Calculated properties

Task: estimate the LDA result for CrC2 [P6_222, No. 180].
Answer: D(E) averaged from about 0.2 eV below to about 0.2 eV above EF 0.499 states/eV per atom

In the lab, Ga0.25Al0.75N (alloy, P63mc) shows a band gap of 5.2 eV (film, doped, 295 K, photoluminescence).
Task: estimate the HSE06@PBE result for ordered Ga0.25Al0.75N [I-42m, No. 121] ((100) plane strained biaxially by -4.5%).
Answer: computed Eg (direct) 4.423 eV

Task: estimate the LDA result for ordered Cd0.5Hg0.5Se [P-4m2, No. 115].
Answer: volume 27.6 A^3/atom

Q: What does r²SCAN give for rock-salt LaS [Fm-3m] (-2.4% biaxial strain in the (001) plane)?
A: The product of resistivity and electron mean free path in the ab plane is 10.69 10⁻¹⁶ Ω m², the (ρλ)_c is 11.98 10⁻¹⁶ Ω m², the strain energy is 22.48 meV atom⁻¹ and the avg. in-plane stress (+ = tension) is -6.248 GPa.

Q: What does MS2 give for Na2HI [P4/mmm, No. 123]?
A: The orientationally averaged effective hole mass (harmonic average) is 1.379 m₀.

Task: estimate the PBEsol result for Ba2CuO2Cl [R-3m] (+1% uniaxial strain along [0001]).
Answer: average transverse strain -0.286 %

Q: What does PBEsol give for W2IrCu [Pmm2, No. 25] (fixed W2IrPt cell)?
A: The mean nearest-neighbour distance is 2.729 Å and the mean distance d_avg of the 12 nearest atoms from the Cu site is 2.752 Å.

Q: What does SevenNet-l3i5 (machine-learned potential) give for face-centered cubic Pt ((001) plane strained biaxially by -1.5%)?
A: The strain energy is 4.394 meV atom⁻¹ and the avg. in-plane stress (+ = tension) is -3.112 GPa.